Compound; Space group; Case; experiment; Method; Remark; Result
Sr-Mg-Cu-Zn compound SrMgCu2Zn2; P-3m1; -; -; DFT (r2SCAN); -; ΔHf -0.17 eV/atom
cubic boron nitride; -; +0.75% shear strain between [110] and [001]; unstrained BN (zincblende, F-43m): refractive index = 2.117 (nominally at 540-590 nm); HSE06+BSE; -; BSE refractive index at 589 nm 2.248
potassium tantalum bismuth oxide K3Ta2BiO9; P-3m1; -; -; HISS; doubtful; directionally averaged hole effective mass (harmonic mean) 1.284 m0
Hf-Zr-Au compound HfZrAu2; P4mm; -; -; LAK; -; volume per atom 20.5 Å³ per atom
SnSi2Ge2; Cm; at 0.5 GPa; -; PET-OMAD-S (machine-learned potential); -; min. optical phonon freq. at Γ (imag. as negative) 48.99 cm^-1
CdZn2S2Se; P3m1; -; -; DFT (LDA); -; theoretical bandgap energy 0.96 eV
Al7P4Sb3; R3; -; -; r2SCAN+SOC; -; electron effective mass 0.32 m0
YScAlN3; P3m1; -2% uniaxial strain along [0001]; -; DFT (PBEsol); -; "strain energy 5.564 meV atom⁻¹; axial stress under uniaxial loading (tensile positive) -7.731 GPa"
Al-La-Sn compound AlLaSn; P4/nmm; -; -; optB86b-vdW; -; ΔHf -0.47 eV/atom
triclinic copper tungstate; -; -; band gap = 2.3 eV; hybrid DFT (HSE06); not the ground state; theoretical bandgap energy 2.93 eV
Al5N2AsSb2; R3m; -; -; DFT (r2SCAN); "doubtful: it relaxed to a cell whose proportions differ from the given one's by over 8%; without LO-TO splitting"; highest Γ-point phonon frequency 694 cm^-1
Y-Hf-Pt-Zn compound YHfPt4Zn2; P-6m2; -; -; DFT (r2SCAN); -; ΔHf -1.00 eV/atom
MgCdSeTe; R3m; at 3 GPa; -; PBEsol on HSE06 bands + SOC; -; "electron mobility parallel to c at 300 K 494.9 cm²/Vs; directionally averaged hole mobility at 300 K 103.0 cm²/Vs; basal-plane hole mobility at 300 K 147.3 cm²/Vs; μh along c at 300 K 14.44 cm²/Vs"
B5N3PAs; Imm2; -; -; B3PW91; -; theoretical bandgap energy 1.81 eV
rutile tin dioxide; -; +2.4% biaxial strain in the (110) plane; unstrained SnO2 (P42/mnm): volume = 11.92 Å³/atom (diffraction); DFT (r2SCAN); -; volume per atom 12.6 Å³ per atom
yttrium cobalt silicide YCoSi; P4/nmm; -; -; DFT (r2SCAN); -; theoretical bandgap energy 0.00 eV
strontium palladium platinum oxide SrPdPt2O6; Cmmm; +4.5% biaxial strain in the (100) plane; -; DFT (r2SCAN); -; volume per atom 13.0 Å³ per atom
LaScIr; P4/nmm; -; -; hybrid DFT (HSE06); -; theoretical bandgap energy 0.00 eV
Ga2Al2N3As; P3m1; at 20 GPa; -; DFT (r2SCAN); without LO-TO splitting; highest Γ-point phonon frequency 776 cm^-1
InB4NP4; R3m; -; -; r2SCAN+SOC; -; electron effective mass 0.38 m0
BaRhSiO6; P312; -; -; HSE12s; -; min. optical phonon freq. at Γ (imag. as negative) 92.46 cm^-1
MgZnO2; P4/nmm; at 8 GPa; -; rigid-ion Morse (force field); -; volume per atom 8.9 Å³ per atom
ZnSnS3; R-3; -; -; DFT (r2SCAN); -; "theoretical density 4.211 g/cc; mean distance to the closest neighbouring atom 2.327 Å; a-axis length 6.381 Å; unit-cell edge length c 18.80 Å; average distance from the S site to its 4 nearest neighbors 2.732 Å"
cobalt palladium copper nitride CoPdCu2N; P4/mmm; -; -; DFT (LDA); -; "D(E) averaged from about 0.2 eV below to about 0.2 eV above EF 0.753 states/eV per atom; spin polarization near EF -33.74 %; maximum site-projected spin moment 0.910 μ_B"
strontium hafnium platinum oxide Sr2HfPtO6; C2/m; -; -; optB88-vdW; doubtful; directionally averaged hole effective mass (harmonic mean) 3.190 m0
Hg4SnS4Te; R3m; -; -; DFT (PBEsol); without LO-TO splitting; highest Γ-point phonon frequency 217 cm^-1
molybdenum gallium nitride MoGaN2; P3m1; -; -; DFT (PBEsol); -; theoretical bandgap energy 0.00 eV
tantalum hafnium molybdenum phosphide Ta2HfMoP4; P3m1; -; -; DFT (PBEsol); -; "elastic stiffness coefficient c33 412.3 GPa; elastic stiffness coefficient c44 191.6 GPa; Poisson's ratio (Voigt–Reuss–Hill average) 0.238; polycrystalline longitudinal elastic wave velocity vl 6.030 km s⁻¹; shear sound speed (polycrystalline) 3.534 km s⁻¹; θD from the mean sound velocity 467.0 K"
InNbCu4; F-43m; -; -; DFT (r2SCAN); without LO-TO splitting; highest Γ-point phonon frequency 319 cm^-1
Cd4SSeTe2; P3m1; -; -; PET-MAD-S 1.6 (machine-learned potential); -; "elastic stiffness coefficient c44 12.48 GPa; Poisson's ratio (Voigt–Reuss–Hill average) 0.349; polycrystalline longitudinal elastic wave velocity vl 3.413 km s⁻¹; shear sound speed (polycrystalline) 1.644 km s⁻¹; θD from the mean sound velocity 175.2 K"
Mg-Zr compound Mg3Zr2; R-3m; -; -; HISS; -; D(E) averaged from about 0.2 eV below to about 0.2 eV above EF 0.351 states/eV per atom
zinc bismuth iodide ZnBiI; Cmcm; -; -; MN15; -; theoretical bandgap energy 1.37 eV